compound & symmetry & case & method & remark & net magnetic moment μ [μB per atom] & expt. \\
\hline
L10 CoPt & P4/mmm & - & WC & - & 1.1 & net moment 1.2 μB/atom \\
K3NaCrCl6 & R-3m, #166 & P = 2 GPa & r2SCAN & - & 0.4 & - \\
BaMnSb2 & I4/mmm, #139 & - & LDA & not the ground state & 1.0 & - \\
thortveitite-type manganous pyrophosphate & - & - & PBE & - & 0.9 & - \\
CrC (chromium monocarbide) & P-6m2, #187 & using the WC cell parameters & PBEsol & - & 0.0 & - \\
NaMnBi & P4/nmm, #129 & biaxially strained by +0.75% in the (110) plane & vdW-DF-cx & - & 0.0 & - \\
Tl5HgVO6 & P-31c, #163 & - & PBE+U & - & 0.0 & - \\
lepidocrocite (HFeO2) & Cmcm, #63 & - & LAK & not the ground state & 1.2 & - \\
NiAs2O6 & P-31m, #162 & biaxially strained by -1% in the (0001) plane & LDA+U & - & 0.2 & - \\
IrMoO4 & Cmmm, #65 & - & PBE & not the ground state & 0.2 & - \\
D03 Fe3Ga & - & - & SCAN & - & 1.9 & - \\
NiBr2 (nickel dibromide) & - & 2D slab & TPSS & - & 0.7 & - \\